Calculations on NbCrN2 [P-6m2] with r2SCAN meta-GGA yield a density of 7.458 g/cm³, a mean distance to the nearest neighbour of 2.110 Å, a lattice constant a of 2.863 Å, a lattice constant c of 5.424 Å and a mean distance from the Cr site to its 6 nearest neighbours of 2.081 Å.
Calculations on C15 CaPd2 (at 4.5 GPa) with DFT (PBE) (remark: without LO-TO splitting) yield a highest zone-center phonon of 264 cm-1.
Calculations on C40 MoSi2 with DFT (PBEsol) yield a volume of 13.2 Å³/atom. Experiment gives MoSi2 (I4/mmm) a volume of 13.42 Å³/atom (diffraction).
With DFT (PBE), we obtain for Cs2Au2Br5F [Fmm2] a density of 5.015 g/cm³, a mean distance to the nearest neighbour of 2.663 Å, a lattice constant a of 11.17 Å, a lattice constant b of 11.81 Å, a lattice constant c of 10.83 Å and a mean distance from the F site to its first shell of neighbours of 2.036 Å.
Calculations on wurtzite HgS (-1.2% uniaxial strain along [11-20]) with DFT (PBE) yield a lowest optical phonon at the zone centre (negative if imaginary) of 24.44 cm⁻¹.
Calculations on cubic LaAlO3 [Pm-3m] (+1% biaxial strain in the (001) plane) with LAK yield an electron effective mass of 0.55 m_e.
With DFT (PBE), we obtain for HfTaZrN3 [P3m1] a density of states within about 0.2 eV of the Fermi level of 0.368 states/eV per atom.
With PET-MAD-S 1.6 (machine-learned potential), we obtain for Ta3WC4 [R-3m] (+2% uniaxial strain along [0001]) a volume of 11.0 Å³/atom.
Calculations on AlN [F-43m] with DFT (PBEsol) yield a lattice constant a of 4.380 Å, a density of 3.240 g/cm³ and a mean distance to the nearest neighbour of 1.897 Å. Experimentally, it has a = 4.38 Å (zincblende). Experimentally, AlN (hexagonal, P63mc) has a density of 3.255 g/cm³ (298 K).
With DFT (PBE), we obtain for ordered Sn1.5Ge1.5N4 [R3] (-0.8% biaxial strain in the (0001) plane) a strain normal to the (0001) plane of 0.399 %.
Calculations on SnSi2Ge3 [P3m1] (+1% uniaxial strain along [0001], other dimensions held) with GFN1-xTB (tight binding) yield a lowest optical phonon at the zone centre (negative if imaginary) of 39.89 cm⁻¹.
Calculations on cubic SrRuO3 [Pm-3m] (at 2.5 GPa) with DFT (PBE) yield a magnetic moment of 0.36 μB/atom. Experiment gives SrRuO3 (Pnma) a net moment of 0.324 μB/atom (roughly, extrapolated to 0 K, by SQUID magnetometry, on a single crystal).
Calculations on HfGeN2 [C2/m] with r2SCAN meta-GGA yield a density of 8.700 g/cm³, a mean distance to the nearest neighbour of 2.009 Å, a lattice constant a of 10.86 Å, a lattice constant b of 3.194 Å, a lattice constant c of 6.714 Å and a β of the conventional cell of 113.7 °.
With PBE+D3(BJ), we obtain for trigonal Te [P3221] a volume of 32.0 Å³/atom. In the lab, Te (P3221) shows a volume of 33.77 Å³/atom (diffraction).
With DFT-LDA, we obtain for NbSTe [P-3m1] (remark: doubtful: it includes the strain energy of another functional's geometry) a formation energy of -0.84 eV/atom.
With DFT (PBEsol), we obtain for VMo4Si10 [I4/mmm] (+1.6% uniaxial strain along [001], other dimensions held) a calculated band gap of 0.00 eV.
Calculations on YB6 [Pm-3m] with AM05 yield a bulk modulus of 177 GPa. As measured, it has a bulk modulus of 165.9 GPa (cubic CaB6-type, 300 K, synchrotron X-ray diffraction in diamond anvil cell).
Calculations on ordered Ge0.75Sn0.25O2 [C2/m] with HSE06 hybrid DFT yield a calculated band gap of 3.15 eV.
Calculations on Pd3Cu3Sn2 [R-3m] with r2SCAN meta-GGA yield a density of states within about 0.2 eV of the Fermi level of 0.320 states/eV per atom.
With DFT (PBE), we obtain for BaNi5As3 [Cmcm] a volume of 15.8 Å³/atom.
Calculations on MnTe [P63/mmc] (+1.5% biaxial strain in the (11-20) plane, other dimensions held) with MACE-MPA-0 (machine-learned potential) yield an energy relative to the unstrained cell of 2.543 meV/atom and a mean in-plane stress, positive in tension of 1.130 GPa.
Calculations on Pb3ZnSSe3 [R3m] with DFT (PBE) yield a static dielectric constant of 14.5.
With DFT (PBEsol), we obtain for ordered Ge0.5Si2.5N4 [Pm] (+2.4% uniaxial strain along [001]) an energy relative to the unstrained cell of 5.792 meV/atom and a uniaxial stress, positive in tension of 7.321 GPa.
With EAM (force field), we obtain for Zr6CoAl2 [P-62m] (+1.5% uniaxial strain along [11-20]) (remark: doubtful: it relaxed to a cell whose proportions differ from the given one's by over 8%) an energy relative to the unstrained cell of 1.024 meV/atom and a uniaxial stress, positive in tension of 1.039 GPa.
With PET-OMat-S (machine-learned potential), we obtain for half-Heusler HfNiSn [F-43m] a formation energy of -0.63 eV/atom.
Calculations on ordered Sn0.4Si0.1Ge0.5 [Imm2] (+1.5% uniaxial strain along [010]) with MACE-MPA-0 (machine-learned potential) yield an energy relative to the unstrained cell of 1.078 meV/atom and a uniaxial stress, positive in tension of 0.829 GPa.
With SevenNet-l3i5 (machine-learned potential), we obtain for MoNbSe4 [Cmmm] a volume of 23.0 Å³/atom.
Calculations on Pb2SSe [R-3m] (-1.5% biaxial strain in the (0001) plane) with DFT (PBE) (remark: without LO-TO splitting) yield a highest zone-center phonon of 186 cm-1.
Calculations on SnSi5 [Imm2] (at 1.5 GPa) with BLYP (remark: without LO-TO splitting) yield a highest zone-center phonon of 478 cm-1.
Calculations on a 2D sheet of ordered GaSe0.5S0.5 with HSE06@PBE yield a calculated band gap of 2.87 eV.
Calculations on ordered Hf0.5Zr0.5S2 [Pc] (on the lattice of HfTiS4) with DFT (PBE) yield an electron effective mass of 0.58 m_e.
Calculations on hexagonal BaTiS3 [P63/mmc] with DFT (PBE) yield a volume of 23.5 Å³/atom. In experiments on BaTiS3 (P63/mmc), the volume is 22.92 Å³/atom (diffraction).